DFT results

According to hybrid DFT (HSE06), CaPt$_{3}$B (No. 99) has a theoretical band gap of 0.00 eV.
At the hybrid DFT (HSE06) level, V2MoSi (P42/mmc) shows a theoretical band gap of 0.00 eV.
According to hybrid DFT (HSE06), Nb$_{5}$WC$_{3}$N$_{3}$ (No. 156) has an energy of formation of -0.81 eV per atom.
At the DFT (r2SCAN) level, Ta$_{4}$CN (No. 12) (remark: without LO-TO splitting) shows a top optical phonon of 661 cm⁻¹.
According to hybrid DFT (HSE06), ordered Sc$_{0.5}$In$_{0.25}$Al$_{0.25}$N (No. 10) (+3.6% strain applied along the [100] axis) has a theoretical smallest direct gap of 2.704 eV.
At the DFT-PBEsol level, B-Ta2O5 (C2/c) shows a static permittivity of 32.5. In experiments on Ta2O5 (β), the static permittivity is 24 (292 K, at 1 kHz).
At the SevenNet-0 (machine-learned potential) level, BaZn$_{2}$Sn (No. 166) shows a bulk modulus of 36 GPa.
According to DFT-PBEsol, ordered GaP$_{0.25}$As$_{0.5}$Sb$_{0.25}$ (No. 121) has a lowest optical phonon at the zone centre (negative if imaginary) of 69.14 cm⁻¹, a mean lattice thermal conductivity at 300 K of 21.22 W/(m K), a lattice thermal conductivity across the c axis at 300 K of 21.57 W/(m K), a lattice thermal conductivity along the c axis at 300 K of 20.51 W/(m K) and a mean lattice thermal conductivity at 300 K with a single isotope of each element of 21.66 W/(m K).
According to DFT-PBEsol, Zr$_{8}$FeNiCo$_{2}$ (No. 89) has a volume of 17.7 Å³ per atom.
According to B3PW91, beryllium sulfide (BeS) (No. 164) (lattice fixed to that of BeSe) has a theoretical band gap of 5.02 eV. Measurements on unstrained BeS (F-43m) find a band gap of 5.5 eV.
According to WC, RuNiGaMg (Pmmm) has a density of states within about 0.2 eV of the Fermi level of 0.474 states/eV per atom and a mean Fermi velocity of 4.256 10⁵ m/s.
According to DFT (r2SCAN), Mg4IrPtSi2 (P-6m2) (on the lattice of Mg4IrPtAl2) has a mean distance to the nearest neighbour of 2.663 Å and a mean distance from the Si site to its 3 nearest neighbours of 2.497 Å.
At the DFT (r2SCAN) level, Lu2AgO2 (I4/mmm) shows a volume of 16.9 Å³ per atom.
According to DFT-PBEsol, ScIrGa5 (P4/mmm) has a bulk modulus of 107 GPa.
At the hybrid DFT (HSE06) level, ordered CdS$_{0.75}$Se$_{0.125}$Te$_{0.125}$ (No. 160) shows a theoretical smallest direct gap of 0.545 eV and a hole mass (harmonic mean over directions) of 0.334 m_e.
According to DFT-PBEsol, Ga3N2P (I-4m2) has a volume of 13.9 Å³ per atom.
According to DFT-PBEsol, Sc$_{4}$NbTe$_{4}$ (No. 12) (remark: without LO-TO splitting) has a top optical phonon of 238 cm⁻¹.
According to SOGGA, Ruddlesden-Popper Ba$_{2}$ZrO$_{4}$ (No. 139) (under 9 GPa) has a volume of 15.4 Å³ per atom. As measured, Ba2ZrO4 (I4/mmm) at ambient pressure has a volume of 17.16 Å³/atom (diffraction).
According to DFT-PBEsol, BaLaMnO4 (I4mm) has a density of states within about 0.2 eV of the Fermi level of 0.168 states/eV per atom, a spin polarisation near the Fermi level of 46.99 %, a shear modulus (Hill average) of 55.40 GPa, a Young's modulus (Hill average) of 145.1 GPa, an elastic constant C11 of 218.7 GPa and an elastic constant C12 of 79.63 GPa.
According to DFT (r2SCAN), ordered In$_{0.5}$Ga$_{0.5}$Sb (No. 115) (superlattice period 3 + 3) has a volume of 31.9 Å³ per atom.
According to DFT (r2SCAN), ZB indium phosphide has a volume of 25.7 Å³ per atom. In experiments on it, the volume is 25.03 Å³/atom (diffraction).
At the r2SCAN+D4 level, Mg$_{2}$CdI$_{6}$ (No. 12) shows a theoretical smallest direct gap of 3.114 eV.
At the M08-SO level, CsKS (No. 131) shows a theoretical band gap of 3.65 eV.
At the vdW-DF level, NbCuAg (No. 194) shows an energy of formation of 0.19 eV per atom.
At the vdW-DF2 level, Pb$_{3}$Si$_{2}$C$_{3}$ (No. 42) shows a volume of 22.9 Å³ per atom.
According to hybrid DFT (HSE06), HgSn$_{2}$Se$_{2}$Te (No. 156) (lattice fixed to that of PbSn$_{2}$Se$_{2}$Te) (remark: doubtful: a control may not isolate what it is meant to, or may not be quite as described) has a theoretical band gap of 0.42 eV.
According to DFT-PBEsol, CaZnBr$_{2}$ (No. 166) has an elastic constant C44 of -0.53 GPa.
According to SCAN+rVV10, B$_{4}$PAs$_{2}$Sb (No. 25) (+1% (100) biaxial strain, out-of-plane dimension fixed) has an energy relative to the unstrained cell of 2.999 meV/atom and a mean in-plane stress, positive in tension of 3.577 GPa.
At the SevenNet-0 (machine-learned potential) level, RhIn$_{6}$ (No. 123) (remark: doubtful: it relaxed to a cell whose proportions differ from the given one's by over 8%) shows an elastic constant C11 of 66.61 GPa, an elastic constant C12 of 48.34 GPa, an elastic constant C13 of 43.88 GPa, an elastic constant C33 of 57.81 GPa and an elastic constant C44 of -5.24 GPa.
According to PET-OMat-S (machine-learned potential), Al$_{3}$PSb$_{2}$ (No. 44) has a mean lattice thermal conductivity at 300 K of 29.50 W/(m K) and a mean lattice thermal conductivity at 300 K with a single isotope of each element of 30.18 W/(m K).
According to DFT-PBEsol, IrGa$_{2}$ (No. 71) has a bulk modulus of 152 GPa.
According to DFT-PBEsol, ordered In$_{0.75}$Ga$_{0.25}$P$_{0.75}$As$_{0.25}$ (No. 38) ((001)-plane biaxial strain: +3%) (remark: without LO-TO splitting) has a top optical phonon of 320 cm⁻¹.